Crystal; Space group; Method; Average volume per atom [Å3/atom]; expt.
ScF3; Pm-3m, no. 221; CHGNet 0.3.0+D3(BJ) (machine-learned potential); 17; volume 16.15 Å³/atom (300 K, diffraction)